First-principles data

- Nb2V2Pt (Pm), Pm order with 52% unlike pairs: DFT (LDA) computed band-gap energy 0.00 eV
- In4AlP4As (I-4m2): B1WC computed band-gap energy 1.49 eV
- BeHg4Te5 (I-4), +2.4% biaxial strain in the (001) plane, other dimensions held: HSEsol computed band-gap energy 0.35 eV
- ZnY2SiN4 (I-42m): r2SCANh computed band-gap energy 1.78 eV
- Rb2K2MgBi2 (R-3m), constrained to the Rb2K2CdBi2 lattice: GAM (remark: doubtful: the gap is so narrow that the bands may be crossed or inverted) computed band-gap energy 0.09 eV
- PtSCl2 (P-1), (100) in-plane biaxial strain of +2.4%, no out-of-plane cell relaxation: DFT-HSE06 computed band-gap energy 2.85 eV
- InB4NP4 (R3m): HISS computed band-gap energy 0.00 eV
- Cr4Ge2CN (P-3m1), spins ferromagnetic: DFT-PBEsol computed band-gap energy 0.00 eV
- Ti2CoPd2Si4 (P-3m1), +1.6% uniaxial strain along [11-20]: HISS computed band-gap energy 0.00 eV
- HfCuIr2Co2Al2 (P-4m2), +3% isotropic strain within the (001) plane: DFT-HSE06 computed band-gap energy 0.00 eV
- C22H12N2O2S (P-1), under 4 GPa: DSH computed band-gap energy 1.59 eV
- stannite-type CuMn2InSe4 (I-42m), +1% strain along the [110] axis, no transverse cell relaxation: LC-ωPBE computed band-gap energy 6.41 eV
- LaNi4Sb2 (R-3m): DFT-HSE06 computed band-gap energy 0.00 eV
- C6H14N2Te10 (P-1), -2.4% uniaxial strain along [100]: HSE06+D3(BJ) computed band-gap energy 1.17 eV
- KHBr2 (I4/mcm), shear strain of +1.5% between the [001] and [100] directions: DFT (LDA) computed band-gap energy 4.05 eV
- NiAs-type MgTe, +4.5% isotropic strain within the (0001) plane: DFT-HSE06 computed band-gap energy 1.18 eV; vs experiment: unstrained MgTe (F-43m): band gap 3.6 eV
- C7H10N2O2 (P-1), under 4 GPa: DD-r2SCANH computed band-gap energy 7.49 eV
- In2Al5GaTe4S4 (Cm): HSE06+D3 computed band-gap energy 0.64 eV
- Ba3SrFe2Se9 (P3m1): DFT-HSE06 (remark: not the ground state) computed band-gap energy 0.00 eV
- Ti3MoCu3 (R3m), under 4.5 GPa: DFT-PBEsol computed band-gap energy 0.00 eV
- LuScCu2O2Se2 (P4mm), under 20 GPa: DFT-PBEsol computed band-gap energy 1.60 eV
- Ru2NiCu2Al5 (Cm): DFT-PBEsol computed band-gap energy 0.00 eV
- Pt5SSe8Te (P3m1): MN12-SX (remark: doubtful) computed band-gap energy 0.21 eV
- SrRuFeP2 (I-4m2): HSEsol computed band-gap energy 0.00 eV
- NbW4Mo5 (P4/mmm), -2% [001] uniaxial strain: DFT-r2SCAN computed band-gap energy 0.00 eV
- Cu4PdSn (C2): DFT-HSE06 computed band-gap energy 0.00 eV
- Na4TeO5 (I4): DFT (LDA) computed band-gap energy 1.74 eV
- Ti3NbAl2 (P4/mmm): DFT-HSE06 computed band-gap energy 0.00 eV
- C26H16O2 (P21/c): HSE06+D3 computed band-gap energy 2.64 eV
- Sc4PdPtAl2 (Pmm2): DFT-PBEsol computed band-gap energy 0.00 eV
- Ti2Ag2CoCuAl2 (P-4m2): DFT (LDA) computed band-gap energy 0.00 eV
- PbS (I4/mmm): M06-SX computed band-gap energy 0.86 eV; vs experiment: PbS (phase not stated): band gap 0.4 eV (195 K)